Calculated properties

| Formula | Symmetry | Functional | Result | measured |
|---|---|---|---|---|
| CsCl-type CsBr | Pm-3m | vdW-DF-cx | isotropic shear modulus 10.6 GPa; isotropic Young's modulus 25.9 GPa; isotropic Poisson's ratio 0.224; elastic constant C11 31.2 GPa; elastic constant C12 7.8 GPa; elastic constant C13 7.8 GPa | shear modulus = 8.8 GPa, Young's modulus = 22.4 GPa (polycrystal, 293 K, Hill average computed from single-crystal elastic constants), Poisson's ratio = 0.26 (cubic, polycrystal, 293 K), C11 = 30.7 GPa (CsCl type, single crystal, 298 K), C12 = 8.4 GPa (CsCl structure, single crystal, 298 K, adiabatic, ultrasonic) |
| alpha-NiS | - | BLYP | elastic constant C33 149 GPa; elastic constant C44 6.0 GPa; elastic constant C66 27.7 GPa | - |
| KSb | P21/c | DFT (PBEsol) | formation energy -0.42 eV/atom | formation enthalpy = -82.42 kJ/mol, or -0.4271 eV/atom (298.15 K, National Bureau of Standards selected value) |
| Mo2BC | Cmcm | r²SCAN+D3 | formation energy -0.30 eV/atom | - |
| GdAlO3 perovskite | #62 | r²SCANh | elastic constant C33 405 GPa; elastic constant C44 152 GPa; elastic constant C66 164 GPa | - |
| Heusler Pd2HfAl | #225 | DFT (PBE) | formation energy -0.81 eV/atom | - |
| CeTe3 | #63 | rVV10 | longitudinal speed of sound 3.14 km/s; transverse speed of sound 1.71 km/s; Debye temperature 170 K | - |
| farringtonite (Mg3(PO4)2) | - | BLYP | calculated least direct gap 5.11 eV | - |